First-principles data

Task: estimate the r2SCAN result for Fe3Ni7 [C2/m] (+1.5% biaxial strain in the (001) plane).
Answer: a-axis lattice constant 12.95 Å, cell parameter along the b axis 3.587 Å, lattice parameter c 4.926 Å, D_calc 8.619 g/cm^3, average nearest-neighbor distance ⟨dNN⟩ 2.452 Å and min. Fe–1NN distance 2.442 Å

Q: What does PBEsol give for CsRbLa2O4 [P-6m2]?
A: The a-axis lattice constant is 3.721 Å, the lattice parameter c is 13.26 Å, the D_calc is 5.848 g/cm^3 and the average nearest-neighbor distance ⟨dNN⟩ is 2.594 Å.

Q: What does r2SCAN give for Si2GeC3 [No. 8] (-0.8% biaxial strain in the (100) plane)?
A: The a-axis lattice constant is 31.24 Å, the cell parameter along the b axis is 3.103 Å, the lattice parameter c is 5.372 Å, the D_calc is 4.268 g/cm^3, the average nearest-neighbor distance ⟨dNN⟩ is 1.890 Å and the min. Ge–1NN distance is 1.924 Å.

Task: estimate the r2SCAN result for the W-Mo-Ru-Co compound WMoRuCo5 [No. 5].
Answer: a-axis lattice constant 9.677 Å, cell parameter along the b axis 8.904 Å, lattice parameter c 6.571 Å, D_calc 11.97 g/cm^3, average nearest-neighbor distance ⟨dNN⟩ 2.497 Å and conventional unit cell angle β 96.55 degrees

Task: estimate the r2SCAN result for HfTiCo2B6 [C2/m] (at 5 GPa).
Answer: a-axis lattice constant 17.51 Å, cell parameter along the b axis 3.195 Å, lattice parameter c 6.068 Å, D_calc 8.005 g/cm^3, average nearest-neighbor distance ⟨dNN⟩ 1.921 Å and min. Co–1NN distance 1.965 Å

Q: What does PBEsol give for the Fe-Co compound Fe5Co [No. 10]?
A: The a-axis lattice constant is 2.426 Å, the cell parameter along the b axis is 3.956 Å, the lattice parameter c is 6.854 Å, the D_calc is 8.536 g/cm^3, the average nearest-neighbor distance ⟨dNN⟩ is 2.416 Å and the conventional unit cell angle β is 90.04 degrees.

Q: What does rev-vdW-DF2 give for RhSeSO8 [No. 8] (at 8 GPa)?
A: The a-axis lattice constant is 9.161 Å, the cell parameter along the b axis is 5.853 Å, the lattice parameter c is 4.673 Å, the D_calc is 4.635 g/cm^3, the average nearest-neighbor distance ⟨dNN⟩ is 1.615 Å and the min. O–1NN distance is 1.422 Å.

Task: estimate the r2SCAN+D3(BJ) result for Hf2NbS3Te3 [No. 156].
Answer: a-axis lattice constant 3.681 Å, lattice parameter c 19.14 Å, D_calc 6.869 g/cm^3 and average nearest-neighbor distance ⟨dNN⟩ 2.665 Å

Task: estimate the r2SCAN result for lanthanum zirconium silver nitride (LaZrAgN) [No. 63] (+2% biaxial strain in the (100) plane).
Answer: a-axis lattice constant 3.463 Å, cell parameter along the b axis 20.05 Å, lattice parameter c 4.643 Å, D_calc 7.254 g/cm^3, average nearest-neighbor distance ⟨dNN⟩ 2.510 Å and min. Zr–1NN distance 2.254 Å

Q: What does HSE06 give for potassium rubidium gold bromide (KRb5Au2Br4) [No. 12]?
A: The a-axis lattice constant is 8.546 Å, the cell parameter along the b axis is 14.85 Å, the lattice parameter c is 8.545 Å, the D_calc is 3.839 g/cm^3, the average nearest-neighbor distance ⟨dNN⟩ is 3.445 Å and the conventional unit cell angle β is 109.7 degrees.

Task: estimate the HSE06 result for lithium copper fluoride (Li3CuF6) [No. 146].
Answer: a-axis lattice constant 4.968 Å, lattice parameter c 13.60 Å, D_calc 3.400 g/cm^3 and average nearest-neighbor distance ⟨dNN⟩ 1.908 Å

Q: What does r2SCAN give for Sn4Si9C [No. 8] (-0.8% uniaxial strain along [001])?
A: The a-axis lattice constant is 17.01 Å, the cell parameter along the b axis is 3.916 Å, the lattice parameter c is 9.732 Å, the D_calc is 4.063 g/cm^3, the average nearest-neighbor distance ⟨dNN⟩ is 2.299 Å and the min. C–1NN distance is 1.924 Å.

Q: What does HSE06 give for LiNbO3-type ZnSnO3 [No. 161] (-0.75% biaxial strain in the (11-20) plane)?
A: The a-axis lattice constant is 5.252 Å, the lattice parameter c is 13.94 Å, the D_calc is 6.897 g/cm^3, the average nearest-neighbor distance ⟨dNN⟩ is 2.005 Å, the min. O–1NN distance is 1.994 Å and the maximum distance from O to its first-shell neighbors is 2.335 Å.
As measured, unstrained ZnSnO3 (R3c) has a = 5.262, c = 14.003 Å (powder).

Task: estimate the PBEsol result for LaMnSbO6 [P312] (-1% biaxial strain in the (0001) plane).
Answer: a-axis lattice constant 5.071 Å, lattice parameter c 5.238 Å, D_calc 5.859 g/cm^3, average nearest-neighbor distance ⟨dNN⟩ 1.964 Å, min. Mn–1NN distance 1.895 Å and maximum distance from Mn to its first-shell neighbors 1.895 Å

Task: estimate the r2SCAN result for the V-Mn-Al compound V2Mn3Al [No. 65] (remark: doubtful).
Answer: a-axis lattice constant 4.246 Å, cell parameter along the b axis 12.74 Å, lattice parameter c 3.044 Å, D_calc 5.924 g/cm^3 and average nearest-neighbor distance ⟨dNN⟩ 2.592 Å

Task: estimate the HSE06 result for copper zinc chloride (Cu2ZnCl4) [No. 121].
Answer: a-axis lattice constant 5.511 Å, lattice parameter c 10.60 Å, D_calc 3.450 g/cm^3 and average nearest-neighbor distance ⟨dNN⟩ 2.309 Å